First-principles data

| crystal | space group | system | observed | functional | remark | result |
|---|---|---|---|---|---|---|
| hexagonal sodium antimonide | P6_3/mmc | - | band gap 1.1 eV (hexagonal, n-type photocathode) | GW (G0W0@PBE) | - | calculated band gap 1.00 eV |
| Tl3TaO4 | I-43m | - | - | r²SCAN+rVV10 | - | volume 19.7 Å³/atom |
| RhCuAl2 | Fm-3m | - | - | PET-OMat-S (machine-learned potential) | - | formation energy -0.62 eV/atom |
| calcium metagermanate (CaGeO3) | R-3c | - | - | PET-OMat-S (machine-learned potential) | - | mean lattice thermal conductivity at 300 K 4.661 W/(m K); lattice thermal conductivity across the c axis at 300 K 4.936 W/(m K); lattice thermal conductivity along the c axis at 300 K 4.112 W/(m K); mean lattice thermal conductivity at 300 K with a single isotope of each element 4.714 W/(m K) |
| tetragonal lithium indium oxide | - | - | - | PBEsol | without LO-TO splitting | highest zone-center phonon 544 cm-1 |
| AlB2N3 | I-4m2 | -0.5% (100) biaxial strain | - | LDA | - | electron effective mass 0.43 m_e |
| hcp La | P63/mmc | -0.75% biaxial strain in the (10-10) plane | - | PBE | - | density of states within about 0.2 eV of the Fermi level 1.912 states/eV per atom |
| MgZnO2 | P3m1 | +3% uniaxial strain along [0001] | - | PBEsol+D3 | - | volume 11.9 Å³/atom |
| NaTlO2 | R-3m | - | - | LDA | - | formation energy -1.33 eV/atom |
| ZnSiN2 | R3m | -3% biaxial strain in the (0001) plane | - | r2SCAN | - | calculated band gap 1.25 eV |
| L12 lanthanum tristannide | Pm-3m | - | formation enthalpy -60.25 kcal/mol, or -0.6532 eV/atom (AuCu3 type, 298 K, DTA) | WC | - | formation energy -0.64 eV/atom |
| zincblende zinc oxide | - | - | ZnO (P63mc): volume 11.90 Å³/atom (293 K, diffraction) | PBEsol | - | volume 11.8 Å³/atom |
| indium nitride (InN) | - | -3% (0001) biaxial strain | unstrained InN (P63mc): band gap 0.7 eV (photoluminescence) | r²SCANh | - | calculated band gap 0.65 eV |
| LuAuSn | F-43m | - | volume 23.58 Å³/atom (diffraction) | LDA | - | volume 22.8 Å³/atom |
| Al3NAs2 | I-4m2 | - | - | LDA | - | formation energy -0.60 eV/atom |
| Li2CuAs | P6_3/mmc | - | - | LDA | - | volume 13.9 Å³/atom |
| AlGa2N2P | I-4m2 | - | - | r2SCAN | - | density 4.610 g/cm³; mean distance to the nearest neighbour 2.019 Å; lattice constant a 3.411 Å; lattice constant c 13.96 Å; mean distance from the Ga site to its 4 nearest neighbours 2.142 Å |
| CsCl-type LiAg | - | - | volume 15.90 Å³/atom (diffraction) | MS2 | - | volume 15.3 Å³/atom |
| WGe2Ru | Fm-3m | - | - | PBE | - | formation energy 0.20 eV/atom |
| hexagonal lanthanum oxysulfide | - | +4.5% biaxial strain in (0001), no Poisson relaxation | - | LDA | - | hole mass (harmonic mean over directions) 1.620 m_e |
| AlB2-type tantalum diboride | P6/mmm | -3.6% strain along [11-20], no Poisson relaxation | - | r2SCAN | - | electron-phonon coupling constant λ 0.946; electrons' mean free path at 300 K 6.429 nm |
| NiAgRu2 | P4/mmm | - | - | PET-OMat-S (machine-learned potential) | - | elastic constant C44 113.6 GPa; Poisson's ratio (Hill average) 0.346; longitudinal speed of sound in a polycrystal 5.231 km/s; transverse speed of sound in a polycrystal 2.541 km/s; elastic Debye temperature 353.3 K |
| InGaAl2P4 | P-42m | - | - | PET-OMAD-S (machine-learned potential) | - | shear modulus (Hill average) 37.99 GPa; Young's modulus (Hill average) 97.91 GPa; elastic constant C11 111.4 GPa; elastic constant C12 60.71 GPa; elastic constant C13 60.22 GPa; elastic constant C33 109.1 GPa |
| ZrScNi4Si4 | Cmmm | - | - | LDA | - | volume 13.1 Å³/atom |